r²SCAN run on orthorhombic Li7GaSi2 (Amm2) finished: magnetic moment per atom = 0.00 Bohr magnetons per atom
GGA-PBE run on Gd4Mg5Ag7 (P-43m) finished: magnetic moment per atom = 1.86 Bohr magnetons per atom
HSE run on CsH (Fd-3m) finished: calculated minimum direct energy gap = 2.89 eV [measured: CsH (Fm-3m): band gap 4.4 eV (at zero pressure)]
r²SCAN+U run on Ba2MnReO6 (Fm-3m) finished: largest atomic magnetic moment = 4.20 μ_B, saturation magnetisation μ_0M_s = 0.34 T, spin polarization ratio at the Fermi energy (absolute value) = 100 %, energy gain of the FM state over the most stable alternative spin configuration = 74 meV per magnetic atom [measured: saturation moment per atom 0.391 μB]
r²SCAN+rVV10 run on TlAg2CuTe2 (P-1) finished: V/N = 25.0 Å^3/atom
r²SCAN run on orthorhombic TlInF4 (Cmcm) finished: optical dielectric constant calculated with r2SCAN = 2.53
r²SCAN run on rhombohedral LiCd4Bi3 (R-3m) finished: bulk modulus K = 31 GPa
G0W0@HSE06 run on rhombohedral TlTeBrF6 (R3m), start: HSE06 finished: lowest direct HSE06+G0W0 bandgap = 4.85 eV, minimum direct gap minus fundamental gap (G0W0 on HSE06) = 0.02 eV
r²SCAN run on tetragonal CaCuAs2 (P4/nmm) finished: V/N = 19.7 Å^3/atom
r²SCAN+rVV10 run on monoclinic CuCl2 (C2/c) finished: calculated minimum direct energy gap = 0.92 eV
r²SCAN run on monoclinic Ni9RhIr2 (C2/m) finished: V/N = 11.6 Å^3/atom
HSE run on monoclinic Sb2Te3 (C2/m) finished: calculated minimum direct energy gap = 0.61 eV
HSE run on hexagonal TlF (P63/m) finished: calculated energy band gap = 3.81 eV
GGA-PBE run on Li2AgAs (P63/mmc) finished: volumetric mass density = 4.70 g/cm^3, decomposition energy (negative if stable) = -7 meV atom⁻¹, cohesive energy per atom = 2.67 eV per atom, DOS at EF = 0.06 per eV per atom
r²SCAN run on cubic GdCu4In (F-43m) finished: volumetric mass density = 9.34 g/cm^3, decomposition energy (negative if stable) = -18 meV atom⁻¹, cohesive energy per atom = 3.94 eV per atom, DOS at EF = 0.03 per eV per atom
r²SCAN+rVV10 run on monoclinic RbAlS2 (C2) finished: volumetric mass density = 2.90 g/cm^3, cohesive energy per atom = 4.14 eV per atom
BEEF-vdW run on cubic HfAuAl (F-43m), compare: structure finished: BEEF-vdW formation energy = -0.387 eV per atom, formation energy uncertainty from the BEEF-vdW ensemble = 0.250 eV per atom, BEEF-vdW error estimate for the energy above the trial's reported lower-lying structure = 110 meV atom⁻¹, fraction of the ensemble placing it below the lower-energy structure in its trial report = 20 %
r²SCAN run on trigonal V2SiO4 (P-3m1) finished: volumetric mass density = 4.25 g/cm^3, decomposition energy (negative if stable) = 85 meV atom⁻¹, cohesive energy per atom = 6.16 eV per atom
GW (G0W0@HSE06) run on cubic Rb2Pb2O3 (I213) finished: calculated energy band gap = 3.39 eV
r²SCAN+U run on monoclinic KCrF5 (C2/c) finished: volumetric mass density = 3.06 g/cm^3
r²SCAN+rVV10 run on tetragonal FeGa2Se4 (P-42m) finished: largest atomic magnetic moment = 3.30 μ_B, saturation magnetisation μ_0M_s = 0.00 T, energy gain of the FM state over the most stable alternative spin configuration = -14 meV per magnetic atom
DFT-LDA run on YCu2Si2 (I4/mmm), compare: elements finished: DFT-LDA atomic volume = 14.84 Å^3/atom, LDA formation energy = -0.676 eV per atom
HSE run on monoclinic Ca2C3 (C2/m) finished: calculated energy band gap = 1.76 eV
r²SCAN run on hexagonal Ca2Ag3Pb (P6/mmm) finished: V/N = 24.7 Å^3/atom
GGA-PBE run on hexagonal Ca5Sb3 (P63/mcm) finished: largest atomic magnetic moment = 0.06 μ_B, saturation magnetisation μ_0M_s = 0.04 T, spin polarization ratio at the Fermi energy (absolute value) = 24 %, energy gain of the FM state over the most stable alternative spin configuration = 9 meV per magnetic atom
r²SCAN run on monoclinic OsReO4 (C2/m) finished: heat of formation = -1.30 eV per atom
r²SCAN run on rhombohedral Sc2Ni3Be14 (R-3m) finished: heat of formation = -0.29 eV per atom
r²SCAN run on hexagonal CaAlSi (P63/mmc) finished: V/N = 22.4 Å^3/atom
HSE run on cubic Cd3In2Si3O12 (Ia-3d) finished: V/N = 11.6 Å^3/atom
r²SCAN run on trigonal Co5Mo7N12 (P-31m) (remark: the magnetic order is undecided) finished: largest atomic magnetic moment = 2.29 μ_B, saturation magnetisation μ_0M_s = 0.15 T, spin polarization ratio at the Fermi energy (absolute value) = 58 %, energy gain of the FM state over the most stable alternative spin configuration = -18.6 meV per magnetic atom
HSE run on hexagonal NaCaScF6 (P-6) finished: calculated minimum direct energy gap = 8.85 eV
r²SCAN+U run on rhombohedral CoThF6 (R-3) (remark: the magnetic order is undecided) finished: magnetic moment per atom = 0.38 Bohr magnetons per atom